First-principles data

PBEsol predicts that an isolated sheet of Ga2Te2Se has an ionization potential of 4.67 eV.
In the lab, Ga (Cmce) at ambient pressure shows a highest zone-centre phonon of 246 cm⁻¹ (Raman scattering). r2SCAN gives Ga-I (at 8 GPa) (remark: without LO-TO splitting) a highest Γ-point phonon frequency of 286 cm⁻¹.
MACE-MPA-0 (machine-learned potential) gives HfZr (space group P-6m2) an average volume per atom of 23.0 Å3/atom.
PBE+D3(BJ) predicts that KPbBr3 (space group Pm-3m) (at 2 GPa) has a calculated minimum direct energy gap of 1.222 eV.
PBE+D3(BJ) gives ScSbSeTe2 (space group P21/m) (-3% biaxial strain in the (001) plane) a calculated electronic band gap of 0.56 eV.
LDA (VWN) predicts that Ta4RuS8 (space group P-3m1) (-1.5% biaxial strain in the (0001) plane) has an electronic density of states near the Fermi level (within about 0.4 eV) of 0.524 states/eV per atom.
LDA predicts that VRuS4 (space group P21/c) (at 5 GPa) has an electronic density of states near the Fermi level (within about 0.4 eV) of 0.413 states/eV per atom, a spin polarization near the Fermi level of 7.31 % and a largest on-site spin moment of 2.068 Bohr magnetons.
Measurements on Mn3Ge (P63/mmc) find an ordered moment of 2.5 μB (for Mn, roughly, at 100 K, by neutron diffraction, on a powder). PBE predicts that Mn3Ge (space group P63/mmc) has a largest on-site spin moment of 1.620 Bohr magnetons.
PBEsol predicts that YAlO3 (space group Imma) (+2% biaxial strain in the (001) plane) (remark: doubtful) has a reciprocal of the direction-averaged inverse hole effective mass of 1.836 m₀.
rigid-ion Morse (force field) predicts that Ba3ZrSn2O9 (space group P4/mmm) (remark: without LO-TO splitting) has a highest Γ-point phonon frequency of 863 cm⁻¹.
PBE0 predicts that an isolated sheet of GaS has a calculated electronic band gap of 3.87 eV.
PET-MAD-S 1.6 (machine-learned potential) gives CSi2 (space group Cm) an average volume per atom of 12.9 Å3/atom.
r2SCAN+rVV10 predicts that an isolated sheet of VGe2As (-1% biaxial strain in its plane) has an electronic density of states near the Fermi level (within about 0.2 eV) of 0.366 states/eV per atom.
SevenNet-0 (machine-learned potential) predicts that LiRuIn2 (space group Fm-3m) (+4.5% biaxial strain in the (110) plane, other dimensions held) has a lowest optical-branch frequency at the BZ center (negative for an imaginary mode) of 30.05 cm⁻¹.
PBEsol predicts that CoRhAl2 (space group P4/mmm) has a magnetic moment of 0.04 μB per atom.
PBE+D3(BJ) gives MoSTe (space group R3m) (+3% biaxial strain in the (0001) plane) a ΔE vs. the undeformed cell of 21.61 meV/atom and an average in-plane stress (tensile positive) of 5.619 GPa.
vdW-DF-C09 gives InGe (space group F-43m) (at 4 GPa) an average volume per atom of 27.2 Å3/atom.
GFN1-xTB (tight binding) predicts that SnGeSi (space group C2/m) (-0.5% biaxial strain in the (001) plane) has a ΔE vs. the undeformed cell of 0.433 meV/atom and an average in-plane stress (tensile positive) of -0.449 GPa.
PBEsol gives TaAl (space group P-6m2) an average volume per atom of 16.9 Å3/atom.
PBEsol predicts that InGaO3 (space group R3c) (+4.5% uniaxial strain along [0001], other dimensions held) has a ΔE vs. the undeformed cell of 15.79 meV/atom and a uniaxial normal stress (compression negative) of 9.933 GPa.
r2SCAN+rVV10 predicts that Y2F3Cl3 (space group P-6m2) has an electron effective mass of 0.97 m₀.
PBE predicts that Zn2Sn2P3As (space group C2) has an electron effective mass of 0.04 m₀.
GFN1-xTB (tight binding) predicts that ordered Mo0.75W0.25S2 (space group P-6m2) (remark: doubtful: it relaxed to a cell whose proportions differ from the given one's by over 8%) has a bulk modulus of 56 GPa.
PBE gives cubic GeTiO3 an electron effective mass of 0.28 m₀.